{"compound": "corundum-type Ti2O3", "space_group": "R-3c", "system": "(0001) slab, 4.7-Å-thick slab", "method": "AM05", "density of states within about 0.2 eV of the Fermi level [states/eV per atom]": 0.622}
{"compound": "Ca2AgZn", "space_group": "Amm2", "system": "(010) slab, 6.1-Å-thick slab", "method": "DFT (PBEsol)", "density of states within about 0.2 eV of the Fermi level [states/eV per atom]": 0.887}
{"compound": "Ti2PtNiSi2", "space_group": "Pmn21", "system": "(100) surface, 5.6 Å film", "method": "r²SCAN+rVV10", "density of states within about 0.2 eV of the Fermi level [states/eV per atom]": 0.884}
{"compound": "TiSi", "space_group": "Cmmm", "system": "(010) slab, 12.6-Å-thick slab", "method": "r²SCAN+rVV10", "density of states within about 0.2 eV of the Fermi level [states/eV per atom]": 0.635}
{"compound": "WMoSi4", "system": "film with its surfaces parallel to the (010) planes, approximately 8 Å in thickness, {001}-oriented in the parent tetragonal frame, aluminum in place of the outermost silicon", "method": "DFT (PBE)", "remark": "doubtful", "density of states within about 0.2 eV of the Fermi level [states/eV per atom]": 0.777}
{"compound": "delta1-MoN", "system": "(11-20) slab, 4.3-Å-thick slab", "method": "DFT (PBEsol)", "density of states within about 0.2 eV of the Fermi level [states/eV per atom]": 0.739}
{"compound": "FeC2N2S2", "space_group": "C2/m", "method": "DFT (PBEsol)", "density of states within about 0.2 eV of the Fermi level [states/eV per atom]": 0.476, "spin polarisation near the Fermi level [%]": -88.74, "largest spin moment on one atom [μB]": 3.274, "measured": "ordered moment 4.95 μB (for Fe, 10 K, neutron powder diffraction)"}
{"compound": "Ni2B", "space_group": "I4/mcm", "system": "(100) slab, 9.9-Å-thick slab", "method": "DFT-LDA", "density of states within about 0.2 eV of the Fermi level [states/eV per atom]": 0.710}
{"compound": "Ni3Sn4", "space_group": "C2/m", "method": "DFT (PBEsol)", "density of states within about 0.2 eV of the Fermi level [states/eV per atom]": 0.406}
{"compound": "rutile-type IrO2", "method": "DFT-LDA", "density of states within about 0.2 eV of the Fermi level [states/eV per atom]": 0.502}
{"compound": "Zr3Ta2C5", "space_group": "R-3m", "method": "DFT (PBEsol)", "density of states within about 0.2 eV of the Fermi level [states/eV per atom]": 0.293}
{"compound": "NiCdSn2", "space_group": "P-3m1", "system": "(10-10) slab, 7.3-Å-thick slab", "method": "DFT (PBEsol)", "density of states within about 0.2 eV of the Fermi level [states/eV per atom]": 0.559}
{"compound": "NbPSe", "space_group": "Immm", "method": "DFT (PBE)", "density of states within about 0.2 eV of the Fermi level [states/eV per atom]": 0.466}
{"compound": "D019 Ti3Sn", "space_group": "P63/mmc", "system": "(0001) slab, 4.7-Å-thick slab", "method": "RPBE", "density of states within about 0.2 eV of the Fermi level [states/eV per atom]": 1.970}
{"compound": "Sr", "space_group": "Im-3m", "system": "(110) slab, 9.9-Å-thick slab", "method": "PW91", "remark": "doubtful", "density of states within about 0.2 eV of the Fermi level [states/eV per atom]": 1.113}
{"compound": "Tl3InGa2C3", "space_group": "P-62m", "system": "(10-10) slab, 10.7-Å-thick slab", "method": "DFT (PBEsol)", "density of states within about 0.2 eV of the Fermi level [states/eV per atom]": 0.207}